Calculated properties

FeSi2 (P4/mmm), -2.4% biaxial strain in the (001) plane, other dimensions held by hybrid DFT (HSE06) → electronic density of states near the Fermi level (within about 0.2 eV) 0.279 states/eV per atom, average Fermi velocity 3.264 10⁵ m/s, strain energy E_s 23.15 meV/atom, direction-averaged in-plane stress σ_ip (positive for tension) -13.70 GPa
rock-salt LaAs (Fm-3m) by PET-OMAD-S (machine-learned potential) → V/N 29 Å3/atom; vs expt.: volume = 29.09 Å³/atom (diffraction)
cubic Cs2RbAsF6 (Fm-3m, No. 225), +1.6% uniaxial strain along [110] by WC (remark: without LO-TO splitting) → highest-frequency Γ mode without LO–TO splitting 462 1/cm
orthorhombic LaAl3 (Pmmn, No. 59) by optB86b-vdW → formation energy per atom -0.4 eV/atom; vs expt.: LaAl3 (P63/mmc): formation enthalpy = -176 kJ/mol (powder, direct calorimetry)
orthorhombic Pd5PtAg2 (Immm, No. 71) by DFT (r2SCAN) → avg. distance from Pt to its 12 NNs 2.794 Å
In2S3 (C2/m) by LDA (VWN) → calculated lowest direct band-gap energy E_dir 0.890 eV; vs expt.: In2S3 (β, tetragonal, spinel type, I41/amd): smallest direct gap = 2.03 eV
tetragonal Zr2FeRh (P4/mmm, No. 123) by LAK (remark: doubtful: it includes the strain energy of another functional's geometry) → formation energy per atom -0.4 eV/atom
monoclinic Ba2CaMgN8 (C2, No. 5) by DFT (PBEsol) (remark: doubtful: the cell and its end members may not have kept one structure) → ΔE_mix vs. C2 BaCaN4 and C2 BaMgN4 28.60 meV/atom